Simulation summary

Sm4Mn2Sb3O4 (space group I4/mmm) by r²SCAN -> formation enthalpy -2.31 eV/atom
NiZrTe5 (space group Cmcm) by r2SCAN+rVV10 -> formation enthalpy -0.52 eV/atom
K3AsSe3 (space group P2_13) by r2SCAN+rVV10 -> formation enthalpy -1.07 eV/atom
Dy2CCl2 (space group P-3m1) by r2SCAN+rVV10 -> formation enthalpy -1.88 eV/atom
AgOCN (space group P2_1/m) by optB86b-vdW -> formation enthalpy -0.27 eV/atom [experiment: formation enthalpy -22.8 kcal/mol, or -0.247 eV/atom (cyanate, 298 K)]
LiAlF4 (space group C2/m) by r²SCAN -> formation enthalpy -3.54 eV/atom
NbTe (space group Fm-3m) by DFT-LDA -> formation enthalpy 0.34 eV/atom
CuAu-ordered Ga2SbAs (space group P-4m2) by HSE -> formation enthalpy -0.32 eV/atom
Li4Sr3Si2N6 (space group C2/m) by r²SCAN -> formation enthalpy -1.07 eV/atom
Zr6FeSn2 (space group P-62m) by r²SCAN -> formation enthalpy -0.38 eV/atom
HfRhPdGa (space group F-43m) by r²SCAN -> formation enthalpy -0.81 eV/atom
AuSn4 (space group P4/mcc) by r2SCAN+rVV10 -> formation enthalpy 0.07 eV/atom [experiment: AuSn4 (phase not stated): formation enthalpy -9.25 kcal/mol (298.15 K)]
CaBeAs2 (space group P4/nmm) by r2SCAN+rVV10 -> formation enthalpy -0.80 eV/atom
LiN (space group Immm) by r²SCAN -> formation enthalpy -0.26 eV/atom
K2NiF6 (space group Fm-3m) by r2SCAN+U -> formation enthalpy -2.42 eV/atom [experiment: formation enthalpy -1963 kJ/mol, or -2.261 eV per atom (at 298 K, by solution calorimetry)]
ZrIrBe (space group Pnma) by GGA-PBEsol -> formation enthalpy -0.72 eV/atom